At the r2SCAN meta-GGA level, MnPdCr4S8 (F-43m, no. 216) shows a magnetic moment of 1.07 μB per atom.
At the r2SCAN, quasi-harmonic to first order level, TiNb3B8 (P6/mmm) shows a mean linear thermal expansion coefficient at 300 K from r2SCAN of 5.8 ppm/°C, a linear thermal expansivity α averaged from 300 K to 1000 K using the r2SCAN meta-GGA of 7.63 ppm/°C, an average Grüneisen parameter at 300 K (r2SCAN) of 1.64 and an isochoric temperature derivative of pressure at 300 K from r2SCAN of 4.81 MPa/K.
According to r2SCAN meta-GGA, Ba2TiOF6 (Cc, no. 9) has an electronic part of the relative permittivity at the r²SCAN level of 2.69.
At the r2SCAN, from the optical spectrum level, monoclinic Pt3Si shows a free-carrier plasma frequency ω_p of 2.38 eV.
At the r2SCAN meta-GGA level, Ta2Si (Pnma) shows a magnetic moment of 0.00 μB per atom.
According to r2SCAN meta-GGA, Y3Ge3Si2 (P-62m, no. 189) has a hyperbolic bandwidth of 0.00 eV, a CIELAB chroma of 2, a L* of 79.1, a colour coordinate a* of 0.00, a CIE b* of -2 and a minimum plasma energy over polarizations of 3.53 eV.
According to r2SCAN meta-GGA, the (0001) surface of Lu5Pb3 (P63/mcm, no. 193) has a WF of 2.84 eV.
According to r2SCAN+rVV10, Sr3ErRhO6 (R-3c) has a V/N of 13.9 Å^3/atom.
According to r2SCAN, from the optical spectrum, 3R-tantalum disulfide (R3m, no. 160) has a free-carrier plasma frequency ω_p of 3.04 eV. Experimentally, TaS2 (P63/mmc) has a plasma energy of 2.98 eV (single crystal, in the basal plane, in-plane reflectivity).
According to Boltzmann equation in PET-MAD, on a structure that the potential relaxed and DFT didn't, LiLaCl4 (I41/a, no. 88) (temperature: 300) has a proportion of lattice thermal conductivity due to interband phonon tunnelling at 300 K (Boltzmann transport, machine-learned interatomic potential) of 15.00 %, a relative contribution of four-phonon processes to the scattering of heat-carrying modes at 300 K, from the Boltzmann transport equation with a machine-learned potential of 10.0 %, a κ-weighted median phonon MFP (MLIP, BTE, 300 K) of 20.7 nm, an a-axis lattice thermal conductivity at 300 K (BTE, machine-learned potential) of 1.28 W/(m·K), a κ_lat along the b axis at 300 K from the phonon Boltzmann equation with a machine-learned potential of 1.28 W/(m·K) and a lattice contribution to the c-axis thermal conductivity at 300 K from Boltzmann transport theory with a machine learning potential (MLP) of 1.50 W/(m·K).
At the HSE06+D3 level, chalcopyrite LiInSe2 (I-42d) shows a magnetic moment of 0.00 μB per atom.
At the DFT (PBEsol) level, tetraindium tritelluride (Pnnm, no. 58) shows a bulk modulus B_0 of 32 GPa.